chalcopyrite MgSiAs2 in I-42d | HSE06 | calculated E_g: 1.78 eV; vs experimental value: optical gap = 1.83 eV (at an unstated temperature)
Li2MnF5 in C2/c | derived from harmonic phonons (r²SCAN+U, with PBEsol+U's Born charges) | harmonic volumetric heat capacity at 298 K (r2SCAN+U): 3.23 MJ/(m³·K)
rock-salt BaS in Fm-3m | r²SCAN+rVV10 | calculated smallest direct gap: 2.61 eV; vs experimental value: smallest direct gap = 3.94 eV (NaCl structure, 2 K, at X)
LiAg(CO3)2 in P-1 | HSE06 | calculated E_g: 1.65 eV
Pd2Cd2In in P4/mbm | PBEsol, at 300 K with vibrations | PBEsol volume at 300 K including vibrational effects: 18.70 Å³ per atom
AcPaC2 in R-3m | r2SCAN | heat of formation: -0.21 eV per atom
Cs2K2Nb4S11 in C2 | r²SCANh | heat of formation: -1.36 eV per atom
CuSe2 in Pnnm | r2SCAN | smallest principal value of the plasma frequency tensor: 4.22 eV | largest plasma energy ħω_p along any direction: 5.28 eV | v_F (rms): 6.00 10⁵ m/s | resistivity–MFP product: 13.6 10⁻¹⁶ Ω m² | ρ × λ (best axis): 11.2 10⁻¹⁶ Ω m² | (ρλ)_max (worst axis): 16.2 10⁻¹⁶ Ω m²